formula & symmetry & system & functional & average volume per atom [Å³ per atom] & experiment \\
\hline
YScAl2N4 & Cmmm & at 16 GPa & DFT (PBE) & 10 & - \\
Au$_{3}$Mg & Pm-3m, no. 221 & - & SCAN & 17 & Au3Mg (Cmcm): volume 16.92 Å³/atom (diffraction) \\
ZrTiO4 & I41/amd & - & rigid-ion Morse (force field) & 12 & - \\
ordered Ba$_{0.5}$Sr$_{0.5}$HfO$_{3}$ & P4/mmm, No. 123 & - & DFT (PBE) & 15 & - \\
SiO2 & Fd-3m & at 4.5 GPa & DFT (PBE) & 17 & SiO2 (Fd-3m) at ambient pressure: volume 15.04 Å³/atom (diffraction) \\
TiTa$_{2}$Nb$_{2}$N$_{5}$ & C2/m, no. 12 & under biaxial strain of -1% in the (001) plane & DFT (PBE) & 10 & - \\
CoPtFe$_{2}$ & Pmmm, no. 47 & - & EAM (force field) & 12 & - \\
WMo2VSeO7 & Cm & - & DFT-LDA & 12 & - \\
MgGeNP & P3m1 & +2% uniaxial strain along [11-20] & PET-OMAD-S+D3(BJ) (machine-learned potential) & 16 & - \\
HfO$_{2}$ & Pbcn, no. 60 & - & PET-MAD-S 1.6 (machine-learned potential) & 12 & HfO2 (P21/c): volume 11.53 Å³/atom (diffraction) \\
tetragonal BaTiO$_{3}$ & P4mm, no. 99 & under uniaxial strain of -2.4% in the [110] direction & DFT (PBEsol) & 13 & unstrained BaTiO3 (P4mm): volume 12.86 Å³/atom (diffraction) \\
beta-CuCl & - & - & DFT (PBE) & 20 & volume 21.25 Å³/atom (diffraction) \\